{"compound": "wurtzite GaN", "space_group": "P6_3mc, no. 186", "system": "lattice parameters set to AlN values", "method": "PBEsol", "remark": "without LO-TO splitting", "highest phonon wavenumber at q = 0 (without LO–TO splitting) [cm⁻¹]": 760, "observed": "unstrained GaN (P63mc): highest zone-centre phonon = 692 cm⁻¹ (300 K, inelastic x-ray scattering)"}
{"compound": "TaWGe2", "space_group": "P4/mmm", "method": "PBE", "remark": "without LO-TO splitting", "highest phonon wavenumber at q = 0 (without LO–TO splitting) [cm⁻¹]": 257}
{"compound": "zircon-type LuVO4", "space_group": "I4_1/amd, no. 141", "system": "+4.5% axial strain in the [001] direction", "method": "PET-OMat-S (machine-learned potential)", "remark": "without LO-TO splitting", "highest phonon wavenumber at q = 0 (without LO–TO splitting) [cm⁻¹]": 868, "observed": "unstrained LuVO4 (I41/amd): highest zone-centre phonon = 899 cm⁻¹ (Raman)"}
{"compound": "NbP", "space_group": "I41md", "method": "PBEsol", "remark": "without LO-TO splitting", "highest phonon wavenumber at q = 0 (without LO–TO splitting) [cm⁻¹]": 390, "observed": "highest zone-centre phonon = 389.2 cm⁻¹ (non-centrosymmetric body-centred tetragonal (NbAs type), single crystal, 300 K, polarized micro-Raman)"}
{"compound": "rhombohedral InSb3Se3Te3", "space_group": "R3m, no. 160", "method": "PET-OMat-S+D3(BJ) (machine-learned potential)", "remark": "without LO-TO splitting", "highest phonon wavenumber at q = 0 (without LO–TO splitting) [cm⁻¹]": 191}
{"compound": "wurtzite MgTe", "system": "starting from the wurtzite structure", "method": "PBEsol", "remark": "without LO-TO splitting", "highest phonon wavenumber at q = 0 (without LO–TO splitting) [cm⁻¹]": 260}
{"compound": "rock-salt YAs", "space_group": "Fm-3m, no. 225", "method": "MACE-MPA-0 (machine-learned potential)", "remark": "without LO-TO splitting", "highest phonon wavenumber at q = 0 (without LO–TO splitting) [cm⁻¹]": 165}
{"compound": "BN", "space_group": "Fmm2", "system": "-1.2% biaxial strain in the (010) plane", "method": "GFN1-xTB (tight binding)", "remark": "without LO-TO splitting", "highest phonon wavenumber at q = 0 (without LO–TO splitting) [cm⁻¹]": 1329, "observed": "unstrained BN (hexagonal, AA' stacking, P63/mmc): highest zone-centre phonon = 1366 cm⁻¹ (Raman spectroscopy)"}
{"compound": "rhombohedral SrMgS2", "space_group": "R-3m, no. 166", "method": "PBE", "remark": "without LO-TO splitting", "highest phonon wavenumber at q = 0 (without LO–TO splitting) [cm⁻¹]": 271}
{"compound": "tetragonal Pb2CGe", "space_group": "P-4m2, no. 115", "method": "MACE-MPA-0 (machine-learned potential)", "remark": "without LO-TO splitting", "highest phonon wavenumber at q = 0 (without LO–TO splitting) [cm⁻¹]": 362}
{"compound": "monoclinic CuGaSSe", "space_group": "Cc, no. 9", "system": "-0.75% equibiaxial strain in (001)", "method": "PET-OMat-S (machine-learned potential)", "remark": "without LO-TO splitting", "highest phonon wavenumber at q = 0 (without LO–TO splitting) [cm⁻¹]": 320}
{"compound": "B2 MgAu", "method": "CHGNet 0.3.0 (machine-learned potential)", "remark": "without LO-TO splitting", "highest phonon wavenumber at q = 0 (without LO–TO splitting) [cm⁻¹]": 156}
{"compound": "hexagonal MoSiC2", "space_group": "P6_3mc, no. 186", "system": "under biaxial strain of +2% in the (0001) plane, other dimensions fixed", "method": "PBE", "remark": "without LO-TO splitting", "highest phonon wavenumber at q = 0 (without LO–TO splitting) [cm⁻¹]": 704}
{"compound": "monoclinic GeSi3", "space_group": "P2/m, no. 10", "system": "-1.6% equibiaxial strain in (100)", "method": "r²SCAN", "remark": "without LO-TO splitting", "highest phonon wavenumber at q = 0 (without LO–TO splitting) [cm⁻¹]": 518, "observed": "Si0.75Ge0.25 (diamond-type random alloy, Fd-3m): highest zone-centre phonon = 502 cm⁻¹ (film, 300 K, Raman scattering)"}
{"compound": "antifluorite Li2S", "method": "AM05", "remark": "without LO-TO splitting", "highest phonon wavenumber at q = 0 (without LO–TO splitting) [cm⁻¹]": 375, "observed": "highest zone-centre phonon = 373 cm⁻¹ (powder, Raman spectroscopy)"}
{"compound": "tetragonal Pb2TiZrO6", "space_group": "P4/mmm, no. 123", "method": "MACE-MPA-0 (machine-learned potential)", "remark": "without LO-TO splitting", "highest phonon wavenumber at q = 0 (without LO–TO splitting) [cm⁻¹]": 716}